DFT results

- ZrSnS3 (zirconium tin sulfide) in Pnma: PET-OMAD, harmonic, on a structure that the potential relaxed and DFT didn't (remark: without LO-TO splitting) maximum zone-center phonon frequency (no LO-TO splitting) 329 cm⁻¹ [lab value: highest zone-centre phonon 331.5 cm⁻¹ (single crystal, 5 K, Raman)]
- Cr2SiO4 in Fddd: vdW-DF2 V/N 12 Å³ per atom [lab value: volume 10.89 Å³/atom (diffraction)]
- BiPS4 in Ibca: vdW-DF-cx a-axis length 10.888 Å, b-axis lattice constant 10.656 Å, c-axis length 19.242 Å [lab value: a = 10.601, b = 11.112, c = 19.661 Å (diffraction, on the paper's own axes)]
- perite (PbBiO2Cl): optB88-vdW ΔH_f -1.5 eV per atom